According to r²SCAN, hexagonal Hf$_{2}$Ti$_{2}$AlN$_{3}$ in P6$_{3}$/mmc, No. 194 (+2% biaxial strain in the (0001) plane, other dimensions held) has a mean nearest-neighbor separation of 2.278 Å, a shortest bond length from Hf to its first coordination sphere of 2.214 Å and a first-shell Hf bond distance (max.) of 2.283 Å.

At the GGA-PBEsol level, monoclinic NbTiO$_{4}$ in Pc, No. 7 (remark: doubtful) shows a DOS within ~0.4 eV of E$_{F}$ of 0.488 states/eV per atom and a spin polarisation near the Fermi level of 46.33 %.

According to GGA-PBE, monoclinic Mn$_{3}$FeP$_{4}$ in Pm, No. 6 (+1.5% biaxial strain in the (010) plane) has a mean atomic volume of 12 Å³ per atom.

According to DFT-LDA, AgSbSe2 in P4/mmm has a formation enthalpy of -0.1 eV per atom. Experiment gives AgSbSe2 (Fm-3m) a formation enthalpy of -91 kJ/mol (298 K, EMF).

According to GGA-PBEsol, SnSi2Ge3 in Imm2 (+1.2% biaxial strain in the (001) plane) has an elastic strain energy of 2.420 meV/atom and a ⟨σ$_{∥}$⟩ (tension positive) of 1.438 GPa.

According to PW91, orthorhombic NbRh$_{2}$CuAl$_{8}$ in Cmmm, No. 65 (remark: doubtful: it includes the strain energy of another functional's geometry) has a formation enthalpy of -0.3 eV per atom.

According to GGA-PBE, orthorhombic Ge$_{2}$ZrTiO$_{6}$ in Pmm2, No. 25 has a lowest q = 0 optical phonon frequency ν$_{opt}$ (minus sign if imaginary) of -157.3 cm-1, a direction-averaged optical dielectric constant of 5.714 and a static refractive index n(0) averaged over directions of 2.390.

At the r²SCAN level, cubic BiTiO$_{3}$ in Pm$\bar{3}$m, No. 221 shows a mean atomic volume of 12 Å³ per atom.

According to PET-OMat-S (machine-learned potential), tetragonal YBaCuRuO$_{5}$ in P4mm, No. 99 (-0.8% biaxial strain in the (001) plane) has an elastic strain energy of 2.012 meV/atom and a ⟨σ$_{∥}$⟩ (tension positive) of -3.069 GPa.

At the GGA-PBEsol level, tetragonal In$_{5}$P$_{3}$As$_{2}$ in I$\bar{4}$m2, No. 119 shows a mean atomic volume of 27 Å³ per atom.

According to r²SCAN, orthorhombic Ti$_{2}$W$_{3}$ in Fmmm, No. 69 (-0.75% biaxial strain in the (010) plane) has a DOS within ~0.2 eV of E$_{F}$ of 1.043 states/eV per atom, an elastic strain energy of 1.932 meV/atom and a ⟨σ$_{∥}$⟩ (tension positive) of -2.714 GPa.

At the r²SCAN level, wolframite nickel tungstate (-3.6% uniaxial strain along [001]) shows a magnetization M of 0.3 μ_B/atom.

At the HSE03 level, vacancy-ordered double perovskite Cs2SnCl6 in Fm-3m shows a theoretical bandgap energy of 3.7 eV. Experiment gives it an optical gap of 4.89 eV (powder, diffuse reflectance).

At the PBE+U level, trigonal MnCu$_{3}$Ni$_{2}$O$_{6}$ in P$\bar{3}$m1, No. 164 shows a magnetization M of 0.5 μ_B/atom.

According to SevenNet-0+D3(BJ) (machine-learned potential), CdMg2ZnS3Se in Cm (+2.4% biaxial strain in the (001) plane) has a mean atomic volume of 23 Å³ per atom.

At the SCAN level, K₂AgGaF₆ in Fm3̄m (remark: doubtful: it includes the strain energy of another functional's geometry) shows a formation enthalpy of -2.7 eV per atom.